| Crystal | Symmetry | Case | Method | Remark | Result | observed |
|---|---|---|---|---|---|---|
| CuMnO2 | P-1, #2 | under an applied pressure of 4.5 GPa | GGA-PBEsol | - | largest atomic spin magnetic moment 3.432 μB | CuMnO2 (triclinic low-temperature crednerite (C-1 setting), P-1) at ambient pressure: ordered moment 3.03 μB (for Mn, 4 K, neutron powder diffraction) |
| ZrTiN2 | R-3m, #166 | - | LDA | - | average DOS within approximately ±0.2 eV of the Fermi level 0.389 states/eV per atom; average band velocity magnitude at E_F 6.735 10⁵ m/s | - |
| CuSbOSe | R3m, #160 | - | WC | - | E_form -0.40 eV per atom | - |
| RbLiBa2Cl6 | P4/mmm | at 3 GPa | GGA-PBE | - | conduction-band effective mass 0.59 mₑ | - |
| TaV3C4 | P-6m2, #187 | - | WC | doubtful | average DOS within approximately ±0.2 eV of the Fermi level 0.652 states/eV per atom | - |
| marcasite-type ruthenium diarsenide | Pnnm, #58 | - | LDA | - | elastic Debye temperature θ_D 477.1 K | - |
| boron phosphide | P-6m2, #187 | initialized in the WC-type phase | r2SCAN+rVV10 | - | volume 10.3 A^3/atom | BP (F-43m): volume 11.68 Å³/atom (diffraction) |
| NaCrSe2 | R-3m, #166 | - | GGA-PBEsol | - | largest atomic spin magnetic moment 2.967 μB | ordered moment 2.3 μB (for Cr, neutron diffraction) |
| monazite-type bismuth arsenate | - | - | PBE+D4 | - | computed minimum vertical band gap 3.167 eV | - |
| GaInN2 | P3m1, #156 | - | r²SCAN | without LO-TO splitting | maximum zone-center phonon frequency (no LO-TO splitting) 661 1/cm | - |
| CaH2O2 | - | freestanding sheet, in-plane ε_xx = ε_yy = +3% | MACE-MPA-0 (machine-learned potential) | - | strain energy per atom 7.099 meV atom⁻¹; mean normal membrane stress (tension positive) 1.595 N/m | - |
| silver niobate | Cmcm, #63 | uniaxial strain ε = +1% along [001] | HSE06@PBE | - | computed energy gap 2.89 eV | unstrained AgNbO3 (phase not stated): band gap 2.8 eV (approximate) |
| MnVAsBi | P3m1, #156 | lattice parameters set to MnVAsSb values | GGA-PBEsol | - | average nearest-neighbor distance 2.503 Å; average distance from the Bi site to its 6 nearest neighbors 2.698 Å | - |
| BaSn | Cmcm, #63 | - | GGA-PBEsol | - | E_form -0.74 eV per atom | - |
| cubic perovskite barium stannate | - | - | LAK | - | volume 14.5 A^3/atom | volume 13.87 Å³/atom (diffraction) |
| 3C-silicon carbide | F-43m, #216 | - | GGA-PBEsol | - | computed minimum vertical band gap 4.621 eV | smallest direct gap 6.0 eV (cubic, 300 K) |
| BaSrRu2O6 | Amm2, #38 | - | GGA-PBE | - | net magnetization 0.12 μB per atom | - |
| HgZn2SeTe2 | P3m1, #156 | (10-10) plane strained biaxially by +3% | Stillinger-Weber (force field) | - | volume 29.1 A^3/atom | - |
| Pd3AuCu4 | Pmm2, #25 | - | GGA-PBEsol | - | E_form -0.09 eV per atom | - |
| FePdCo2 | P4/mmm, #123 | - | LDA | - | average DOS within approximately ±0.2 eV of the Fermi level 0.939 states/eV per atom; spin polarisation of the electronic states near the Fermi level -63.72 %; largest atomic spin magnetic moment 2.657 μB | - |
| BaCaHf2O6 | P4/mmm, #123 | - | HSE06@PBE | - | computed energy gap 5.41 eV | - |
| H4AsF | P6_3mc, #186 | - | GGA-PBE | - | average high-frequency dielectric constant 1.617; direction-averaged n(0) 1.271; signed birefringence (n_ε − n_ω) 0.085 | - |
| beta-K2Hg3Ge2S8 | - | uniaxial strain ε = +1.5% along [100] | GGA-PBEsol | - | strain energy per atom 0.315 meV atom⁻¹; σ (uniaxial, tension positive) 0.292 GPa | - |
| Sb2SSeTe | R3m, #160 | (0001) plane strained biaxially by +1.5% | GW (G0W0@PBE) | - | computed minimum vertical band gap 0.549 eV | - |